Calculated properties

Task: estimate the HSE06+D3 result for Bi2 Cl1 I1 S2 (No. 156) (in the Bi2Se2ICl lattice).
Answer: computed smallest direct gap 1.926 eV

Q: What does evGW0@r²SCAN give for Mg2Hf2SnO8 (C2/m)?
A: The computed smallest direct gap is 6.162 eV.

Q: What does DFT (PBEsol) give for S1 Se1 Zn2 (No. 115)?
A: The computed smallest direct gap is 1.545 eV.

Q: What does DFT (r2SCAN) give for Ga3 Ge2 O14 Sr3 Ta1 (No. 150) ((0001) plane strained biaxially by +3%)?
A: The computed smallest direct gap is 4.154 eV.

Task: estimate the WC result for O8 P1 Sb1 Sr1 Zr1 (No. 8).
Answer: computed smallest direct gap 3.196 eV

Task: estimate the WC result for As1 B2 Sb1 (No. 39).
Answer: computed smallest direct gap 0.974 eV

Q: What does hybrid DFT (HSE06) give for Ga2 S1 Se1 Te1 (No. 9) (sheared by +3% between the [010] and [001] axes)?
A: The computed smallest direct gap is 2.799 eV, the hole mass (harmonic mean over directions) is 0.537 m_e and the median energy of the optical transitions is 5.983 eV.

Q: What does DFT (r2SCAN) give for gamma-Ge3N4 ((110) plane strained biaxially by -1.6%)?
A: The computed smallest direct gap is 2.568 eV.

Task: estimate the hybrid DFT (HSE06) result for Ga2 In1 N5 Y2 (No. 107).
Answer: computed smallest direct gap 1.470 eV

Task: estimate the DSH result for Br1 O1 Sc1 (No. 59).
Answer: computed smallest direct gap 6.573 eV

Task: estimate the HLE17 result for Mg5 Se3 Te3 Zn1 (No. 156).
Answer: computed smallest direct gap 2.547 eV

Task: estimate the HSE06+D3(BJ) result for C10H6N2O4 (No. 2).
Answer: computed smallest direct gap 3.039 eV

Task: estimate the vdW-DF3-opt2 result for Ge3 Se1 Te2 (No. 156).
Answer: computed smallest direct gap 0.636 eV

Q: What does hybrid DFT (HSE06) give for Cd1 Hg3 S4 (No. 215) ((110) plane strained biaxially by -1.5%)?
A: The computed smallest direct gap is 0.793 eV.

Task: estimate the DFT (PBEsol) result for F5 Rb1 (No. 141) (in the KF5 lattice).
Answer: computed smallest direct gap 1.127 eV

Task: estimate the r²SCAN+D3(BJ) result for C18H4Cl4As4S4 (No. 2) (uniaxial [001] strain of +3%, laterally clamped).
Answer: computed smallest direct gap 0.996 eV

Q: What does HISS give for Br5 Cl1 Ti2 (No. 38) (remark: doubtful: a missing or small moment may come from starting with too little spin, or none)?
A: The computed smallest direct gap is 1.865 eV.

Q: What does B3PW91 give for TiSn2S4Se2 (P-3m1)?
A: The computed smallest direct gap is 1.534 eV.

Task: estimate the hybrid DFT (HSE06) result for P3 Sb1 Si2 Zn2 (No. 5).
Answer: computed smallest direct gap 1.577 eV and hole mass (harmonic mean over directions) 0.241 m_e

Q: What does DFT (r2SCAN) give for Pb3 Se1 Te2 (No. 164)?
A: The computed smallest direct gap is 0.829 eV.

Task: estimate the hybrid DFT (HSE06) result for O5 Sr2 Y2 (No. 123).
Answer: computed smallest direct gap 3.918 eV and median energy of the optical transitions 9.380 eV

Q: What does HSE06+D3(BJ) give for C6H12N4O8Si (No. 2)?
A: The computed smallest direct gap is 4.806 eV.

Q: What does r²SCAN50 give for C2H8MgN2O4Te2 (No. 14) (at p = 8 GPa)?
A: The computed smallest direct gap is 5.663 eV.

Q: What does r²SCAN+D3(BJ) give for Sb2S7 (P-1)?
A: The computed smallest direct gap is 1.382 eV.

Q: What does HLE16 give for Cu1 K1 Mg1 Se2 (No. 13)?
A: The computed smallest direct gap is 3.576 eV.

Task: estimate the mBJ result for Al1 Ca2 O6 Ta1 (No. 225).
Answer: computed smallest direct gap 4.888 eV

Task: estimate the rVV10 result for C1 O1 Se1 (No. 160).
Answer: computed smallest direct gap 3.792 eV

Task: estimate the EV93 result for Pb4 S1 Sn1 Te4 (No. 139) (uniaxial [001] strain of -2.4%, laterally clamped).
Answer: computed smallest direct gap 0.547 eV

Q: What does GW (G₀W₀@r²SCAN) give for Nb1 O4 Sc1 (No. 115)?
A: The computed smallest direct gap is 3.344 eV.
In the lab, Nb1 O4 Sc1 (monoclinic wolframite-type, P2/c) shows a band gap of 4.8 eV (powder, UV-vis diffuse reflectance).

Task: estimate the r²SCANh result for Ba3 In2 O6 (No. 139).
Answer: computed smallest direct gap 2.649 eV and median energy of the optical transitions 9.000 eV

Q: What does hybrid DFT (HSE06) give for columbite-type SnO2 (uniaxial [001] strain of +2.4%, laterally clamped)?
A: The computed smallest direct gap is 2.882 eV, the median energy of the optical transitions is 10.75 eV, the energy relative to the unstrained cell is 6.677 meV/atom and the uniaxial stress, positive in tension is 7.886 GPa.
As measured, SnO2 (Pbcn) has a band gap of 3.74 eV (film, optical transmission).

Q: What does B1WC give for Ag1 As1 Na2 S4 (No. 82)?
A: The computed smallest direct gap is 2.450 eV.